Within DFT-r2SCAN, tetragonal Zn<sub>2</sub>MnCa<sub>2</sub>As<sub>2</sub>O<sub>2</sub> in I4/mmm, No. 139 is found to have a mean atomic volume of 16 A^3/atom.

tetragonal Hg<sub>3</sub>Pb<sub>4</sub> intermetallic in I4/mmm, No. 139 was studied in DFT-r2SCAN, where its mean atomic volume equals 28 A^3/atom.

Measurements on KC3O5N4H (P-1) find a volume of 12.18 Å³/atom (173 K, diffraction). Within r2SCAN+rVV10, triclinic KC<sub>3</sub>O<sub>5</sub>N<sub>4</sub>H in P-1, No. 2 is found to have a mean atomic volume of 12 A^3/atom.

Ga2AlN3 in Cmc21 was studied in DFT-r2SCAN, where its mean atomic volume equals 11 A^3/atom.